Relaxed structures from a DFT study of interstitial As in ZrSiO4 (I41/amd)

They can include metastable forms and reference structures, such as a clean host or a free molecule. Learned potentials proposed many of the starting structures, and made any amorphous part.

A periodic cell (AsO64Si16Zr16, charge -5), relaxed in r2SCAN with forces of up to 0.18 eV/Å left:
97
Lattice="6.6226 -6.6226 5.988 6.6226 6.6226 5.988 -6.6226 -6.6226 5.988" pbc="T T T"
O -1.22 -1.641 2.695
O 1.248 -2.033 2.763
Zr 3.281 1.62 3.623
Si 0.026 -1.704 3.738
O 3.346 -2.856 4.169
O 3.338 -0.422 4.224
O 0.079 -0.454 4.784
O -0.08 -2.873 4.872
Zr 0.009 -4.965 5.24
Si 3.33 -1.666 5.242
O 4.443 -4.769 5.523
O -4.388 -4.603 5.467
O -2.041 -4.973 5.588
O 2.073 -4.94 5.671
O 2.075 1.628 5.722
O 4.553 1.607 5.719
O 2.104 -1.694 6.316
O 4.536 -1.652 6.333
Si -3.242 -5.064 6.729
Si 3.344 -4.961 6.702
Zr -0.004 -1.658 6.724
Zr 6.63 -1.685 6.738
Si 3.316 1.633 6.74
Zr 6.63 5.129 6.765
O 5.723 -6.024 7.055
O 6.595 2.863 7.133
O 0.11 -6.182 7.187
O -0.044 -3.753 7.175
O 6.593 -3.723 7.218
O 6.661 0.408 7.185
As -4.963 -6.278 7.485
O -3.282 -3.72 7.749
O 3.203 -6.18 7.778
O 3.35 -3.751 7.794
O 3.312 0.408 7.812
O 3.311 2.869 7.8
O -2.406 -6.019 7.913
Zr 3.34 -8.261 8.204
Zr -3.315 -8.122 8.208
Si 6.555 -5.068 8.238
Zr 3.316 -1.655 8.245
Si 6.632 1.667 8.213
Si -0.039 -4.964 8.266
O -1.225 -1.65 8.636
O -1.174 -8.311 8.66
O 1.252 -8.303 8.682
O 1.207 -1.692 8.651
O 7.836 -1.659 8.681
O 5.4 -1.618 8.674
O 1.235 -4.944 9.295
O 5.412 1.658 9.276
O 7.835 1.662 9.306
O 5.35 -4.977 9.376
O -1.132 -4.768 9.449
O 7.699 -4.605 9.5
Si 0.023 -8.283 9.746
Zr 3.299 -4.964 9.726
Si -0.018 -1.665 9.726
Si 6.613 -1.641 9.747
Zr 3.305 1.702 9.736
Zr 9.945 1.712 9.705
O 3.416 -9.419 10.082
O 3.391 -2.873 10.096
O 9.925 -2.855 10.122
O 3.294 -7.027 10.162
O 3.233 -0.453 10.186
O 9.927 -0.419 10.166
O -0.023 -0.421 10.744
O 0.007 -9.478 10.833
O 0.008 -7.042 10.791
O -0.031 -2.856 10.797
O 6.641 -0.406 10.794
O 6.517 -2.797 10.873
Si 3.322 -8.263 11.208
Zr 6.63 -4.922 11.217
Si 3.287 -1.704 11.231
Si 9.913 -1.661 11.21
Zr 0.031 -11.626 11.345
Zr -0.012 -4.91 11.254
O 2.099 -4.962 11.649
O 4.523 -4.963 11.68
O 2.067 -2.033 12.208
O 2.098 -8.281 12.274
O 4.534 -8.24 12.282
O 8.684 -1.681 12.274
O 11.11 -1.69 12.295
O 4.531 -1.641 12.274
Si 3.302 -4.955 12.741
Zr 6.597 -1.638 12.752
O 6.62 -6.214 13.143
O 6.622 -3.754 13.156
O 3.274 -6.213 13.771
O 3.34 -3.76 13.824
Zr 3.304 -8.307 14.22
Si 6.617 -4.989 14.217
O 5.38 -5.014 15.238
O 7.859 -4.994 15.233

A periodic cell (AsO64Si16Zr16, charge -4, atomic moments summing to 0.7 μB), relaxed in r2SCAN with forces of up to 0.21 eV/Å left:
97
Lattice="6.6226 -6.6226 5.988 6.6226 6.6226 5.988 -6.6226 -6.6226 5.988" pbc="T T T"
As 1.659 0.302 1.5
O -1.205 -1.633 2.681
O 1.223 -2.059 2.753
Zr 3.288 1.637 3.641
Si 0.019 -1.718 3.748
O 3.342 -2.842 4.153
O 3.311 -0.425 4.203
O 0.076 -0.455 4.779
O -0.088 -2.882 4.881
Zr 0.003 -4.967 5.245
Si 3.322 -1.657 5.242
O 4.452 -4.769 5.525
O -4.389 -4.589 5.475
O -2.056 -4.978 5.592
O 2.08 -4.946 5.669
O 2.074 1.63 5.711
O 4.54 1.608 5.703
O 2.097 -1.693 6.314
O 4.535 -1.64 6.323
Si -3.262 -5.037 6.734
Si 3.351 -4.963 6.704
Zr -0.005 -1.655 6.73
Zr 6.632 -1.681 6.734
Si 3.31 1.634 6.739
Zr 6.632 5.066 6.741
O 5.753 -6.027 7.074
O 6.578 2.859 7.135
O 0.103 -6.183 7.185
O -0.048 -3.752 7.174
O 6.603 -3.717 7.202
O 6.657 0.416 7.178
O 3.21 -6.182 7.782
O 3.355 -3.752 7.794
O -3.291 -3.714 7.766
O 3.311 0.41 7.813
O 3.312 2.872 7.798
O -2.435 -6.023 7.893
Zr 3.339 -8.263 8.208
Zr -3.317 -8.182 8.225
Si 6.573 -5.039 8.234
Zr 3.316 -1.658 8.237
Si 6.628 1.663 8.221
Si -0.044 -4.964 8.264
O -1.223 -1.639 8.646
O -1.178 -8.306 8.658
O 1.253 -8.295 8.678
O 1.214 -1.693 8.653
O 7.836 -1.651 8.682
O 5.401 -1.615 8.665
O 1.23 -4.948 9.297
O 5.409 1.655 9.283
O 7.839 1.66 9.305
O 5.366 -4.979 9.375
O -1.142 -4.766 9.445
O 7.698 -4.588 9.495
Si 0.023 -8.279 9.741
Zr 3.308 -4.967 9.723
Si -0.009 -1.656 9.727
Si 6.609 -1.639 9.746
Zr 3.304 1.703 9.74
Zr 9.948 1.706 9.71
O 3.425 -9.417 10.08
O 3.4 -2.881 10.087
O 9.928 -2.854 10.131
O 3.299 -7.027 10.158
O 3.237 -0.455 10.189
O 9.928 -0.418 10.168
O 0.005 -9.476 10.823
O 0.006 -7.04 10.789
O -0.028 -2.841 10.815
O 0.005 -0.423 10.765
O 6.636 -0.405 10.798
O 6.508 -2.794 10.876
Si 3.325 -8.261 11.209
Zr -0.013 -4.914 11.243
Zr 6.626 -4.921 11.218
Si 3.293 -1.717 11.221
Si 9.913 -1.658 11.216
Zr 0.024 -11.607 11.326
O 2.095 -4.962 11.651
O 4.524 -4.966 11.673
O 2.089 -2.058 12.216
O 2.098 -8.274 12.273
O 4.534 -8.238 12.29
O 8.683 -1.674 12.278
O 11.114 -1.685 12.297
O 4.518 -1.631 12.286
Si 3.306 -4.959 12.736
Zr 6.597 -1.641 12.748
O 6.622 -6.212 13.143
O 6.622 -3.749 13.159
O 3.275 -6.207 13.778
O 3.356 -3.763 13.822
Zr 3.303 -8.301 14.22
Si 6.622 -4.987 14.216
O 7.858 -4.991 15.244
O 5.394 -5.013 15.255

A periodic cell (AsO64Si16Zr16, charge +5), relaxed in r2SCAN with forces of up to 0.20 eV/Å left:
97
Lattice="6.6226 -6.6226 5.988 6.6226 6.6226 5.988 -6.6226 -6.6226 5.988" pbc="T T T"
O 1.182 -1.731 2.587
O -1.239 -1.289 2.768
Si 0.132 -1.646 3.786
Zr 3.381 1.562 3.852
O 3.264 -2.905 4.15
O 3.272 -0.479 4.175
O -0.056 -2.876 4.777
O 0.138 -0.393 4.786
Zr -0.004 -4.986 5.232
Si 3.274 -1.707 5.23
O -4.555 -5.141 5.634
O 2.105 -5.039 5.685
O -2.104 -4.908 5.704
O 4.588 -4.839 5.677
O 2.113 1.641 5.7
O 4.547 1.575 5.692
O 2.077 -1.713 6.312
O 4.501 -1.715 6.287
Zr 6.543 -1.601 6.61
Zr 6.72 4.795 6.579
Si -3.348 -5.071 6.697
Si 3.334 -4.849 6.676
Zr 0.021 -1.669 6.723
Si 3.323 1.594 6.764
O 6.564 -6.288 7.09
O -0.027 -6.2 7.125
O 0.024 -3.754 7.138
O 6.811 -3.706 7.077
O 6.677 0.4 7.174
O 6.546 2.835 7.165
O 3.692 -6.221 7.693
O -3.731 -3.75 7.71
O 3.316 0.391 7.825
O 3.354 2.817 7.837
O -3.289 -6.171 7.862
O 3.247 -3.8 7.876
Zr 3.149 -8.456 8.224
Zr -3.305 -8.294 8.226
As 5.368 -6.235 8.225
Si -0.023 -4.981 8.197
Si 7.907 -3.697 8.225
Zr 3.31 -1.663 8.225
Si 6.622 1.617 8.252
O -1.25 -8.293 8.624
O 1.177 -8.245 8.614
O -1.184 -1.7 8.614
O 1.246 -1.656 8.631
O 5.433 -1.65 8.587
O 7.853 -2.088 8.739
O 1.194 -5.062 9.285
O -1.241 -4.923 9.275
O 5.404 1.617 9.324
O 7.848 1.659 9.311
O 5.315 -5.039 9.361
O 7.897 -4.793 9.373
Si -0.046 -8.28 9.685
Si 0.036 -1.67 9.69
Zr 3.321 1.613 9.743
Zr 9.934 1.661 9.729
Si 6.532 -1.707 9.752
Zr 3.153 -4.884 9.87
O 3.25 -7.04 10.098
O 10.03 -2.909 10.115
O 3.372 -0.441 10.131
O 3.265 -9.488 10.153
O 3.335 -2.861 10.169
O 9.978 -0.464 10.157
O 0.006 -9.49 10.749
O 0.067 -2.927 10.739
O 6.693 -0.463 10.746
O -0.072 -7.057 10.758
O 6.463 -2.914 10.817
O -0.008 -0.475 10.774
Zr 0.021 -11.577 11.15
Si 3.272 -8.239 11.217
Zr -0.026 -5.007 11.219
Si 9.988 -1.71 11.221
Si 3.352 -1.628 11.219
Zr 6.65 -4.959 11.289
O 4.505 -4.985 11.665
O 2.054 -4.92 11.699
O 4.517 -8.252 12.282
O 2.072 -8.195 12.323
O 8.738 -1.717 12.285
O 11.187 -1.735 12.341
O 2.12 -1.64 12.269
O 4.539 -1.614 12.307
Si 3.31 -4.945 12.749
Zr 6.596 -1.66 12.695
O 6.611 -6.198 13.14
O 6.642 -3.754 13.148
O 3.286 -6.166 13.824
O 3.319 -3.736 13.808
Zr 3.444 -8.16 14.214
Si 6.624 -4.979 14.214
O 5.405 -4.987 15.287
O 7.85 -4.966 15.279

A periodic cell (AsO64Si16Zr16, charge +3), relaxed in r2SCAN with forces of up to 0.24 eV/Å left:
97
Lattice="6.6226 -6.6226 5.988 6.6226 6.6226 5.988 -6.6226 -6.6226 5.988" pbc="T T T"
O 1.11 -1.7 2.609
O -1.282 -1.623 2.67
Si -0.064 -1.639 3.744
As 2.868 2.125 3.665
O 3.193 -3.02 4.15
O 2.829 -0.659 4.174
O -0.031 -2.86 4.804
O 0.004 -0.42 4.82
Zr 0.025 -4.952 5.232
Si 3.123 -1.864 5.256
O -4.499 -5.097 5.738
O 2.112 -5.022 5.685
O 4.563 -5.009 5.654
O -2.062 -4.94 5.715
O 4.65 1.444 5.727
O 2.119 1.799 5.658
O 4.538 -1.471 5.96
O 2.055 -1.837 6.432
Si 3.352 -4.994 6.736
Zr -0.044 -1.649 6.748
Zr 6.599 -1.628 6.739
Si 3.348 1.62 6.729
Zr 6.548 5.006 6.741
Si -3.261 -5.086 6.798
O 0.086 -3.721 7.12
O 6.58 -3.711 7.144
O 6.72 0.45 7.138
O 0.041 -6.188 7.203
O 6.663 -6.166 7.196
O 6.655 2.887 7.176
O 3.347 -6.211 7.811
O 3.426 -3.744 7.778
O 3.244 0.394 7.793
O 3.397 2.845 7.793
O -3.1 -6.319 7.869
O -3.462 -3.821 7.873
Zr -3.504 -8.435 8.169
Zr 3.285 -8.316 8.229
Si 0.173 -4.909 8.195
Si 6.578 -4.916 8.203
Si 6.646 1.643 8.243
Zr 3.238 -1.672 8.293
O 1.168 -8.329 8.594
O 7.801 -1.655 8.643
O 5.366 -1.629 8.584
O -1.272 -1.678 8.66
O 1.176 -1.629 8.706
O -1.352 -8.154 8.892
O 5.44 -4.988 9.328
O 1.353 -4.882 9.297
O -1.032 -4.817 9.293
O 7.793 -4.78 9.33
O 5.413 1.63 9.298
O 7.86 1.638 9.318
Si 0.064 -8.331 9.733
Zr 3.39 -5 9.705
Si -0.06 -1.617 9.742
Si 6.563 -1.641 9.702
Zr 3.334 1.632 9.75
Zr 9.961 1.584 9.75
Zr -2.018 -6.412 9.993
O 3.272 -7.085 10.148
O 9.759 -2.825 10.099
O 9.928 -0.472 10.134
O 3.252 -9.528 10.15
O 3.314 -2.897 10.154
O 3.33 -0.46 10.177
O -0.009 -6.966 10.683
O 0.085 -9.476 10.838
O 6.567 -2.86 10.786
O -0.032 -2.825 10.835
O -0.066 -0.412 10.823
O 6.567 -0.437 10.796
Zr 0.038 -11.592 11.229
Si 3.274 -8.307 11.212
Si 3.308 -1.687 11.236
Si 9.871 -1.629 11.245
Zr 6.616 -4.956 11.29
Zr 0.204 -4.803 11.294
O 2.177 -4.977 11.657
O 4.58 -5.016 11.651
O 2.056 -8.253 12.295
O 4.486 -8.328 12.298
O 2.053 -1.694 12.281
O 4.499 -1.731 12.341
O 8.663 -1.652 12.291
O 11.107 -1.715 12.27
Si 3.386 -5.01 12.725
Zr 6.592 -1.634 12.666
O 6.665 -6.167 13.164
O 6.583 -3.716 13.172
O 3.35 -6.216 13.792
O 3.355 -3.805 13.791
Zr 3.273 -8.23 14.161
Si 6.65 -4.945 14.242
O 5.427 -4.953 15.306
O 7.868 -4.94 15.318

A periodic cell (AsO64Si16Zr16, charge +2, atomic moments summing to 0.8 μB), relaxed in r2SCAN with forces of up to 0.23 eV/Å left:
97
Lattice="6.6226 -6.6226 5.988 6.6226 6.6226 5.988 -6.6226 -6.6226 5.988" pbc="T T T"
As 1.653 -0.004 1.494
O 1.18 -1.761 2.679
O -1.258 -1.704 2.674
Zr 3.429 1.702 3.749
Si -0.053 -1.671 3.76
O 3.297 -0.425 4.115
O 3.345 -2.861 4.178
O -0.019 -2.869 4.838
O -0.011 -0.406 4.78
Zr 0.019 -4.959 5.223
Si 3.305 -1.618 5.234
O -2.097 -4.811 5.529
O 4.465 -4.914 5.608
O 2.085 1.657 5.574
O 2.064 -4.951 5.671
O 4.53 1.661 5.655
O -4.579 -5.16 6.047
O 2.081 -1.64 6.298
O 4.531 -1.589 6.297
Si 3.287 -4.949 6.735
Zr 6.626 -1.604 6.732
Si 3.278 1.664 6.692
Zr 6.467 4.853 6.685
Si -3.106 -4.833 6.752
Zr -0.005 -1.647 6.751
O 6.514 -3.66 7.136
O 6.659 0.443 7.146
O 6.616 2.848 7.128
O -0.004 -6.164 7.157
O 6.132 -6.059 7.177
O -0.025 -3.731 7.167
O 3.315 -6.164 7.811
O -2.82 -6.061 7.791
O -3.202 -3.661 7.833
O 3.337 -3.732 7.801
O 3.27 0.454 7.78
O 3.271 2.882 7.772
Zr 3.287 -8.255 8.237
Si 0.025 -4.948 8.233
Si 6.417 -4.831 8.216
Zr 3.315 -1.65 8.216
Si 6.635 1.648 8.219
Zr -3.155 -8.393 8.281
O -1.155 -8.286 8.668
O 1.247 -8.243 8.656
O -1.219 -1.59 8.672
O 1.23 -1.64 8.67
O 5.396 -1.631 8.668
O 7.839 -1.649 8.652
O 7.889 -5.157 8.924
O 1.248 -4.951 9.296
O 5.399 1.648 9.252
O 7.833 1.68 9.308
O -1.154 -4.914 9.359
O 5.409 -4.811 9.439
Zr 3.348 1.665 9.64
Si 0.056 -8.266 9.744
Zr 3.294 -4.958 9.746
Si 6.625 -1.652 9.731
Si 0.006 -1.618 9.734
Zr 9.908 1.656 9.736
O 3.33 -2.868 10.13
O 3.243 -9.513 10.164
O 3.327 -7.052 10.153
O 9.895 -2.865 10.154
O 3.323 -0.404 10.187
O 9.91 -0.418 10.16
O 0.039 -9.489 10.801
O 0.024 -7.04 10.796
O -0.032 -2.861 10.79
O 6.692 -2.89 10.791
O 6.608 -0.43 10.803
O 0.015 -0.424 10.854
Zr -0.117 -11.543 11.219
Si 3.309 -8.274 11.225
Zr 0.027 -4.965 11.216
Si 3.365 -1.67 11.207
Si 9.878 -1.643 11.213
Zr 6.583 -4.959 11.318
O 2.101 -4.942 11.649
O 4.534 -4.973 11.705
O 2.095 -8.273 12.304
O 4.538 -8.255 12.288
O 2.132 -1.76 12.29
O 4.571 -1.703 12.293
O 11.089 -1.664 12.289
O 8.687 -1.622 12.3
Si 3.3 -4.975 12.738
Zr 6.647 -1.633 12.72
O 6.665 -6.169 13.175
O 6.665 -3.74 13.184
O 3.274 -6.18 13.81
O 3.318 -3.774 13.828
Zr 3.309 -8.224 14.222
Si 6.655 -4.958 14.263
O 5.405 -4.962 15.301
O 7.849 -4.965 15.381

A periodic cell (AsO64Si16Zr16, charge +1), relaxed in r2SCAN with forces of up to 0.13 eV/Å left:
97
Lattice="6.6226 -6.6226 5.988 6.6226 6.6226 5.988 -6.6226 -6.6226 5.988" pbc="T T T"
O 1.27 -1.715 2.717
O -1.167 -1.835 2.801
Zr 3.255 1.57 3.646
Si 0.057 -1.724 3.82
O 3.278 -0.485 4.114
O 3.378 -2.891 4.193
O 0.022 -0.477 4.844
O 0.09 -2.927 4.883
Zr -0.011 -5.01 5.239
Si 3.303 -1.651 5.243
O -4.523 -5.002 5.59
O -2.082 -5.018 5.627
O 2.084 -4.922 5.594
O 4.542 1.423 5.634
O 4.479 -5.394 5.71
O 2.062 1.574 5.653
O 2.087 -1.651 6.324
O 4.528 -1.624 6.301
Si -3.307 -4.995 6.673
Si 3.195 -4.997 6.749
Zr -0.019 -1.685 6.747
Zr 6.596 -1.641 6.729
Si 3.319 1.674 6.696
Zr 6.719 4.903 6.921
O 6.821 -6.182 7.074
O 6.569 -3.768 7.125
O 6.616 0.419 7.127
O 0.013 -6.217 7.16
O -0.001 -3.777 7.152
O 6.555 2.837 7.156
O -3.339 -3.769 7.695
O 3.368 -3.73 7.723
O -3.323 -6.212 7.756
O 3.286 0.439 7.794
O 3.024 -6.141 7.875
O 3.333 2.829 7.881
Zr -3.241 -8.274 8.201
Si -0.028 -4.986 8.222
Si 6.613 -5.014 8.183
Zr 3.305 -1.626 8.22
Si 6.576 1.611 8.213
Zr 3.328 -8.246 8.307
O -1.201 -8.294 8.628
O -1.292 -1.843 8.631
O 7.788 -1.58 8.582
O 1.231 -8.313 8.659
O 5.38 -1.664 8.658
O 1.169 -1.621 8.721
O 5.364 -5.073 9.215
O -1.266 -4.969 9.273
O 7.797 -5.043 9.282
O 1.162 -4.907 9.321
O 5.397 1.591 9.311
O 7.809 1.657 9.254
Zr 9.846 1.755 9.57
Si 0.006 -8.283 9.707
Zr 3.277 -4.947 9.698
Si -0.095 -1.76 9.703
Si 6.624 -1.672 9.708
Zr 3.317 1.638 9.684
O 9.511 -2.974 9.841
O 10.055 -0.242 9.97
O 3.296 -2.873 10.116
O 3.316 -0.444 10.131
O 3.283 -9.513 10.169
O 3.317 -7.059 10.157
O -0.02 -9.494 10.799
O 0.012 -7.07 10.771
O 6.651 -2.912 10.755
O 6.671 -0.471 10.801
O -0.046 -2.847 10.89
Zr 0.076 -11.507 11.202
Si 3.306 -8.288 11.222
Zr -0.035 -5.006 11.202
Zr 6.616 -5.004 11.199
Si 3.334 -1.662 11.201
Si 11.091 -0.506 11.209
As 10.169 -2.599 11.414
O 2.064 -4.936 11.598
O 4.522 -4.928 11.586
O 2.068 -8.282 12.268
O 4.527 -8.289 12.278
O 4.558 -1.678 12.268
O 8.825 -1.738 12.35
O 2.095 -1.623 12.261
Si 3.296 -4.949 12.639
Zr 6.717 -1.691 12.687
O 11.373 -1.002 12.773
O 6.641 -3.773 13.12
O 6.523 -6.216 13.173
O 3.283 -6.162 13.691
O 3.272 -3.717 13.715
Zr 3.241 -8.282 14.155
Si 6.577 -4.974 14.211
O 7.794 -5.031 15.299
O 5.373 -4.858 15.301
O 6.128 -7.07 16.687

A periodic cell (AsO64Si16Zr16, atomic moments summing to 0.7 μB), relaxed in r2SCAN with forces of up to 0.28 eV/Å left:
97
Lattice="6.6226 -6.6226 5.988 6.6226 6.6226 5.988 -6.6226 -6.6226 5.988" pbc="T T T"
O 0.638 0.31 1.556
O 1.259 -1.89 2.708
O -1.206 -1.716 2.692
Si 0.032 -1.696 3.749
Zr 3.327 1.653 3.754
O 3.346 -2.861 4.141
O 3.297 -0.435 4.169
O 0.071 -0.429 4.767
O -0.051 -2.877 4.856
Zr -0.064 -4.958 5.231
Si 3.329 -1.661 5.233
O -4.524 -4.963 5.629
O 1.974 -4.865 5.621
O 4.365 -4.781 5.598
O -2.112 -4.979 5.661
O 2.11 1.65 5.698
O 4.541 1.637 5.669
O 2.109 -1.688 6.303
O 4.55 -1.665 6.308
Si -3.328 -4.969 6.736
Si 3.144 -4.85 6.705
Zr 6.647 -1.653 6.734
Zr 0.014 -1.648 6.733
Si 3.33 1.631 6.748
Zr 6.713 4.861 6.728
As 5.376 -6.247 7.071
O 6.779 -3.732 7.145
O 6.595 2.813 7.132
O -0.005 -6.169 7.162
O -0.017 -3.73 7.185
O 6.618 0.405 7.164
O 3.134 -6.175 7.689
O -3.292 -6.177 7.82
O -3.31 -3.736 7.778
O 3.264 -3.731 7.849
O 3.345 0.409 7.811
O 3.277 2.82 7.856
Zr 3.297 -8.372 8.214
Zr -3.304 -8.283 8.237
Si 0.005 -4.956 8.241
Zr 3.331 -1.645 8.236
Si 6.606 1.623 8.228
Si 6.718 -4.88 8.309
O 1.247 -1.65 8.638
O -1.214 -8.25 8.659
O 1.231 -8.272 8.656
O 5.428 -1.686 8.658
O -1.2 -1.634 8.674
O 7.865 -1.624 8.669
O -1.207 -4.957 9.317
O 1.236 -4.972 9.304
O 5.383 1.648 9.295
O 7.823 1.648 9.289
O 5.484 -4.812 9.43
O 7.894 -4.755 9.426
Si 0.007 -8.245 9.718
Si 0.041 -1.641 9.726
Si 6.642 -1.641 9.739
Zr 3.303 1.639 9.737
Zr 9.893 1.668 9.703
Zr 3.326 -4.95 9.766
O 3.354 -7.055 10.104
O 9.908 -2.881 10.086
O 3.311 -9.497 10.156
O 3.342 -2.88 10.166
O 3.331 -0.448 10.159
O 9.983 -0.435 10.234
O 0.001 -9.465 10.785
O 0.017 -7.04 10.794
O 0.061 -2.883 10.776
O 6.636 -2.825 10.849
O 0.107 -0.429 10.801
O 6.617 -0.408 10.792
Zr 0.037 -11.51 11.146
Si 3.334 -8.256 11.209
Zr 0.002 -4.97 11.216
Si 3.353 -1.663 11.234
Si 9.922 -1.732 11.223
Zr 6.648 -4.934 11.262
O 2.101 -4.979 11.653
O 4.533 -4.999 11.668
O 2.109 -8.241 12.276
O 4.546 -8.247 12.29
O 11.09 -2.02 12.294
O 2.152 -1.702 12.312
O 8.693 -1.688 12.287
O 4.563 -1.638 12.304
Si 3.317 -4.984 12.733
Zr 6.625 -1.636 12.725
O 6.619 -6.191 13.146
O 6.61 -3.736 13.164
O 3.301 -6.195 13.816
O 3.338 -3.76 13.795
Zr 3.332 -8.282 14.216
Si 6.613 -4.971 14.21
O 5.409 -4.97 15.302
O 7.849 -4.974 15.263

A periodic cell (AsO64Si16Zr16, charge -1), relaxed in r2SCAN with forces of up to 0.29 eV/Å left:
97
Lattice="6.6226 -6.6226 5.988 6.6226 6.6226 5.988 -6.6226 -6.6226 5.988" pbc="T T T"
O -1.163 -1.756 2.591
O 1.232 -1.653 2.674
Si -0.008 -1.665 3.725
Zr 3.343 1.668 3.758
O 3.316 -2.861 4.197
O 3.311 -0.418 4.173
O -0.013 -2.878 4.799
O 0.038 -0.443 4.797
Zr 0.007 -4.963 5.232
Si 3.327 -1.631 5.248
O 4.548 -4.957 5.642
O -2.078 -4.987 5.663
O -4.521 -4.94 5.69
O 2.099 -4.929 5.666
O 2.102 1.689 5.67
O 4.558 1.677 5.668
O 2.103 -1.639 6.316
O 4.557 -1.607 6.309
Si -3.287 -4.963 6.749
Si 3.336 -4.927 6.721
Zr -0.002 -1.649 6.727
Si 3.329 1.7 6.732
Zr 6.603 4.971 6.74
Zr 6.655 -1.688 6.775
O -0.076 -3.733 7.095
O 6.719 0.437 7.102
O 0.071 -6.181 7.232
O 6.634 -6.179 7.175
O 6.618 -3.747 7.173
O 6.589 2.871 7.157
O -3.308 -6.194 7.805
O 3.352 -6.124 7.803
O 3.377 -3.685 7.766
O 3.317 0.468 7.792
O 3.338 2.908 7.809
O -3.21 -3.79 7.875
Zr -3.34 -8.26 8.226
Si 6.659 -4.959 8.242
Si 0 -4.892 8.226
Zr 3.314 -1.609 8.221
Si 6.642 1.639 8.211
Zr 3.308 -8.225 8.309
O 1.062 -8.707 8.501
O -1.294 -8.303 8.632
O 5.419 -1.612 8.644
O -1.206 -1.629 8.668
O 1.227 -1.646 8.662
O 7.839 -1.628 8.697
O -1.205 -4.964 9.315
O 7.883 -4.96 9.301
O 5.459 -4.901 9.318
O 1.187 -4.56 9.265
O 5.418 1.603 9.278
O 7.851 1.674 9.295
Si -0.059 -8.424 9.654
Zr 3.37 -4.855 9.71
Si 0.007 -1.625 9.731
Si 6.614 -1.631 9.747
Zr 3.32 1.685 9.716
Zr 9.946 1.676 9.719
O 4.005 -7.124 10.116
O 3.366 -2.784 10.105
O 9.927 -0.403 10.146
O 3.381 -9.535 10.187
O 9.937 -2.847 10.186
O 3.291 -0.385 10.153
As 1.992 -6.912 10.278
O -0.094 -7.091 10.678
O -0.044 -9.522 10.837
O 6.615 -2.863 10.799
O -0.079 -2.811 10.836
O 0.03 -0.403 10.795
O 6.603 -0.416 10.816
Zr 0.019 -11.603 11.231
Zr 6.618 -4.978 11.222
Zr 0.045 -4.86 11.211
Si 3.297 -1.608 11.22
Si 9.923 -1.607 11.243
Si 3.321 -8.324 11.293
O 4.513 -4.943 11.644
O 2.092 -4.497 11.733
O 2.075 -1.623 12.286
O 4.513 -1.629 12.286
O 8.693 -1.592 12.293
O 11.145 -1.574 12.301
O 4.539 -8.291 12.377
O 2.153 -8.627 12.492
Si 3.303 -4.871 12.729
Zr 6.601 -1.69 12.709
O 6.647 -6.212 13.145
O 6.526 -3.815 13.072
O 3.24 -6.158 13.733
O 3.4 -3.718 13.87
Zr 3.32 -8.291 14.247
Si 6.622 -4.98 14.201
O 5.415 -4.986 15.286
O 7.845 -4.949 15.274

A periodic cell (AsO64Si16Zr16, charge -3), relaxed in r2SCAN with forces of up to 0.20 eV/Å left:
97
Lattice="6.6226 -6.6226 5.988 6.6226 6.6226 5.988 -6.6226 -6.6226 5.988" pbc="T T T"
O -1.124 -1.813 2.544
O 1.259 -1.66 2.669
Si -0.002 -1.647 3.71
Zr 3.356 1.658 3.763
O 3.396 -2.849 4.185
O 3.246 -0.419 4.193
O -0.013 -2.859 4.795
O 0.112 -0.426 4.785
Zr 0.022 -4.951 5.241
Si 3.387 -1.637 5.273
O -4.5 -4.95 5.688
O -2.068 -4.982 5.664
O 4.56 -4.975 5.67
O 2.123 -4.914 5.663
O 2.082 1.695 5.685
O 4.517 1.698 5.662
O 2.112 -1.649 6.308
O 4.483 -1.845 6.462
Si 3.341 -4.96 6.743
Zr 0.022 -1.632 6.718
Zr 6.645 -1.632 6.668
Si 3.314 1.676 6.742
Zr 6.646 4.948 6.725
Si -3.272 -4.963 6.753
O -0.073 -3.716 7.088
O 6.617 2.857 7.148
O 6.656 -6.178 7.174
O 0.109 -6.145 7.201
O 6.645 -3.735 7.154
O 6.662 0.434 7.174
O -3.297 -6.198 7.804
O 3.31 -6.195 7.791
O 3.36 -3.773 7.834
O 3.336 0.443 7.796
O 3.348 2.885 7.817
O -3.175 -3.804 7.881
Zr -3.278 -8.256 8.245
Si 0.04 -4.876 8.225
Si 6.666 -4.944 8.229
Si 6.645 1.663 8.232
Zr 3.329 -8.257 8.299
Zr 3.338 -1.681 8.252
O 1.121 -8.651 8.477
O -1.207 -8.241 8.592
O -1.187 -1.633 8.669
O 1.242 -1.638 8.659
O 5.443 -1.601 8.665
O 7.888 -1.612 8.698
O 1.234 -4.507 9.226
O -1.178 -4.984 9.299
O 5.461 -4.926 9.305
O 7.896 -4.93 9.289
O 5.428 1.646 9.307
O 7.869 1.699 9.303
Si -0.007 -8.218 9.738
Zr 3.325 -5.001 9.745
Si 0.027 -1.637 9.736
Si 6.655 -1.621 9.734
Zr 3.328 1.691 9.727
Zr 9.969 1.678 9.73
O 4.153 -7.192 10.079
O 3.399 -2.828 10.128
O 3.337 -9.505 10.169
O 9.968 -2.853 10.168
O 3.313 -0.398 10.168
O 9.967 -0.394 10.157
As 1.655 -6.859 10.469
O 0.027 -9.522 10.782
O 6.646 -2.857 10.791
O -0.043 -2.826 10.834
O 0.05 -0.402 10.793
O 6.647 -0.399 10.808
O -0.836 -7.238 10.899
Zr 0.035 -11.557 11.231
Si 3.358 -8.206 11.22
Zr 0.021 -4.99 11.215
Zr 6.618 -4.969 11.208
Si 3.336 -1.636 11.221
Si 9.958 -1.619 11.227
O 4.536 -4.973 11.658
O 2.122 -4.534 11.734
O 2.119 -1.639 12.296
O 4.549 -1.631 12.288
O 8.726 -1.619 12.265
O 11.168 -1.603 12.3
O 4.572 -8.245 12.357
O 2.242 -8.625 12.477
Si 3.324 -4.873 12.737
Zr 6.649 -1.684 12.738
O 6.654 -6.201 13.15
O 6.53 -3.809 13.076
O 3.264 -6.144 13.758
O 3.431 -3.714 13.871
Zr 3.338 -8.297 14.206
Si 6.634 -4.968 14.204
O 5.432 -4.987 15.296
O 7.866 -4.959 15.264
